crystal	space group	case	method	remark	result	observed
hexagonal manganese monoarsenide	-	-	revPBE+D3	-	formation enthalpy -0.29 eV atom⁻¹	formation enthalpy = -13.7 kcal/mol (298 K)
marshite (cuprous iodide)	-	-	r²SCAN+D3	-	ε∞ 5.76	electronic permittivity = 4.84
Mo2N	I41/amd	-	BEEF-vdW	-	cell volume per atom 12.2 A^3/atom	volume = 11.76 Å³/atom (diffraction)
monoclinic Ge1 In2 Li2 Se6	Cc, #9	on the r2SCAN+rVV10 structure	QSGW with the vertex	-	computed smallest direct gap 2.93 eV	band gap = 2.3 eV
orthorhombic lanthanum gallium oxide	Pnma, #62	-	r²SCAN0	of the electrons alone, at long wavelengths	optical refractive index 2.04; n_max − n_min 0.0326	-
monoclinic Ba3 O13 V4	C2/c, #15	-	PBE+D3	-	formation enthalpy -2.74 eV atom⁻¹	-
diamond cubic Si	Fd-3m	-	HSEsol	-	ε∞ 11.3	electronic permittivity = 11.9 (300 K)
Pd3P2S8	P-3m1	on the r2SCAN+rVV10 structure	G0W0 from HSE06	-	computed smallest direct gap 3.27 eV	-
alpha-MgH2	P42/mnm	-	DFT (r2SCAN)	-	formation enthalpy -0.27 eV atom⁻¹	formation enthalpy = -76.1 kJ/mol (298 K)
Sr2CdGe2OS6	P-421m	-	DFT (r2SCAN)	-	computed smallest direct gap 2.98 eV	band gap = 2.95 eV (tetragonal)
BaTiSi3O9	P-6c2	-	r²SCAN+rVV10	-	bulk modulus B 124 GPa	bulk modulus = 117.9 GPa (benitoite, low-pressure hexagonal, single crystal, single-crystal X-ray diffraction compression)
monoclinic dibarium titanate	-	-	HSE06+D3	-	cell volume per atom 17.1 A^3/atom	volume = 17.65 Å³/atom (diffraction)
monoclinic Bi1 Cd1 Cl1 O2	P2_1/m, #11	-	DFT (PBE)	-	computed Eg 2.82 eV	-
Cr2(SO4)3	R-3	-	r²SCANh	in its own antiferromagnetic order	net magnetic moment μ 0.00 Bohr magnetons per atom	-
K3GdF6	P21/c	-	DFT (PBE)	-	Gd spin moment 6.78 μ_B	-
YAg2	I4/mmm	-	DFT (r2SCAN)	-	formation enthalpy -0.32 eV atom⁻¹	formation enthalpy = -79.8 kJ/mol (high-temperature direct synthesis calorimetry)
monoclinic Bi1 Cs1 Ge1 S4	P2_1/c, #14	-	PBE+D3	-	unit-cell parameter a 6.539 angstrom; cell parameter along the b axis 6.800 angstrom; cell length c 19.048 angstrom; crystallographic angle β 111.47 °	-
beta-GaS	P63/mmc	on the r2SCAN+rVV10 structure	DD-r²SCANH with spin-orbit coupling	-	computed Eg 2.78 eV	band gap = 2.59 eV (beta polytype, hexagonal, 77 K)
FeGa3	P42/mnm	-	B3LYP	-	Debye temperature 414 K	Debye temperature = 382 K (single crystal, calorimetric, T^3 term of heat capacity below 3 K)
cubic BGO	I-43d, #220	on the r2SCAN structure	hybrid DFT (HSE06)	-	computed smallest direct gap 4.99 eV	band gap = 4.1 eV (eulytite, 298 K, approximate)
calcite-type vanadium(III) borate	R-3c, #167	-	B3LYP	-	computed smallest direct gap 3.03 eV	-
C15 YIr2	-	-	r²SCAN+D3	-	unit-cell parameter a 7.509 angstrom	a = 7.526 Å (MgCu2 type (C15))
La2MgTiO6	P21/c	-	DFT (r2SCAN)	-	formation enthalpy -3.57 eV atom⁻¹	-
Heusler Fe2VSn	-	-	r²SCAN+D3	-	unit-cell parameter a 6.003 angstrom	a = 5.959 Å (diffraction)